Computed values

Task: estimate the r²SCAN+rVV10 result for (BrOF₂)(AsF₆) [Pna2₁, no. 33].
Answer: modulus of elasticity in shear 6 GPa and elastic modulus (E) 15 GPa

Task: estimate the hybrid DFT (HSE06) result for CuIn3Sb2Te2 [P-4m2].
Answer: calculated direct gap Eg^dir 0.56 eV

Q: What does DFT (r2SCAN) give for LiMgN [F-43m]?
A: The net spin moment is 0.00 μB per atom.

Q: What does DD-RSH-CAM with spin-orbit coupling give for Ga₂SnSiS₆ [Fdd2, no. 43]?
A: The offset of the lowest direct gap above the band gap calculated with DD-RSH-CAM is 0.00 eV.

Q: What does r²SCAN+DMFT at 600 K with a fixed double counting give for NdCo₂Ga₅ [Immm, no. 71] (remark: 4f levels left out)?
A: The spectral weight on magnetic ions normalised to the total at the poorer edge of the DMFT energy gap, assigned 0 if there is no gap or a broad band sets it is 0.00 %.

Experiment gives CrTi2O5 (C2/c) a volume of 10.37 Å³/atom (diffraction).
Task: estimate the hybrid DFT (HSE06) result for CrTi₂O₅ [C2/c, no. 15].
Answer: average volume per atom 10.4 Å^3/atom

When Ag2ZnSiS4 (Pc) is measured, the band gap is 3.28 eV (monoclinic, direct).
Task: estimate the hybrid DFT (HSE06) result for wurtzite-kesterite Ag₂ZnSiS₄.
Answer: calculated electronic band gap 2.96 eV

Task: estimate the r²SCAN+rVV10 result for Cd₂Zn₂TeSe₃ [C2, no. 5].
Answer: modulus of elasticity in shear 20 GPa and elastic modulus (E) 54 GPa

Task: estimate the DFT (r2SCAN) result for a (100)-oriented surface of orthorhombic calcium ferrate(IV).
Answer: work function φ 5.64 eV

Task: estimate the DFT (r2SCAN) result for BaV₃O₈ [Cm, no. 8] (remark: the magnetic order is undecided).
Answer: net spin moment 0.08 μB per atom

Task: estimate the r²SCAN+rVV10 result for a (10-1)-oriented surface of V₃O₇(OH) [P2₁/m, no. 11].
Answer: E_vac − E_VBM 8.57 eV

Q: What does DFT (r2SCAN) give for Li₄BeF₆ [Cc, no. 9]?
A: The modulus of elasticity in shear is 20 GPa and the elastic modulus (E) is 52 GPa.

Task: estimate the DFT (r2SCAN) result for a (101)-oriented surface of V₃Mo₂B₆ [Cmmm, no. 65].
Answer: work function φ 4.63 eV

Q: What does DFT (r2SCAN) give for Th₂TcAl₃ [P6₃/mmc, no. 194]?
A: The theoretical density is 8.64 g/cm3, the energy relative to competing phases is -11 meV/atom, the cohesive energy (E_coh) is 5.30 eV atom⁻¹ and the DOS at the Fermi level is 0.55 per eV per atom.

Task: estimate the DFT (r2SCAN) result for the (001) surface of Hf2Zr6Pd3Ag [P4/mmm].
Answer: work function φ 4.10 eV

As measured, Sr2TiO4 (I4/mmm) has a density of 4.7 g/cm³.
Q: What does DFT (r2SCAN) give for layered perovskite strontium orthotitanate?
A: The theoretical density is 5.00 g/cm3 and the energy relative to competing phases is -11 meV/atom.

Task: estimate the DFT (r2SCAN) result for Ti₄MoC₄N [P6₃/mmc, no. 194].
Answer: ΔHf -1.05 eV atom⁻¹

Task: estimate the DFT (r2SCAN) result for Y₂IrCu [P2₁/m, no. 11].
Answer: energy cost of releasing solid yttrium 0.67 eV per Y atom

Q: What does DD-RSH-CAM give for Sc₂TiO₅ [Cmc2₁, no. 36]?
A: The offset of the lowest direct gap above the band gap calculated with DD-RSH-CAM is 0.05 eV.

Task: estimate the DFT (r2SCAN) result for La₃In₅TaO₁₄ [P321, no. 150].
Answer: net spin moment 0.00 μB per atom

Task: estimate the DFT (r2SCAN) result for LiV₂N₃ [Cmcm, no. 63] (remark: the magnetic order is undecided).
Answer: net spin moment 0.00 μB per atom

Q: What does GW (G₀W₀@HSE06) give for GaV3O9 [C2/c]?
A: The calculated electronic band gap is 4.90 eV.

Task: estimate the DFT (r2SCAN) result for a (21-31)-oriented surface of FeCo₆ [R-3, no. 148].
Answer: E_surf 2.43 J m⁻²

Q: What does spin-polarised G₀W₀@HSE06 (with r²SCAN+U's spin-orbit coupling added) give for chromium vanadate-III?
A: The conduction band edge spin splitting (HSE06+G0W0 with SOC) is 0.00 eV, the G0W0(HSE06) quasiparticle gap including SOC is 4.17 eV and the onset of unoccupied d states measured from EC (G0W0+SOC, HSE06 starting point) is 0.00 eV.